Computed values

hexagonal Mo3ZrS8 (P-6m2, #187) | GFN1-xTB (tight binding) (remark: doubtful: it relaxed to a cell whose proportions differ from the given one's by over 8%) | volume 18.6 Å³/atom
tetragonal VTaC2 (I41/amd, #141), -2% uniaxial strain along [100] | PET-OMat-S (machine-learned potential) | volume 10.1 Å³/atom
monoclinic CoRuNi2Ge4 (Pm, #6) | DFT-PBEsol | volume 13.4 Å³/atom
tetragonal PtAl2 (P4/mmm, #123) | PET-MAD-S 1.6 (machine-learned potential) | volume 17.5 Å³/atom; vs expt.: PtAl2 (Fm-3m): volume = 17.20 Å³/atom (diffraction)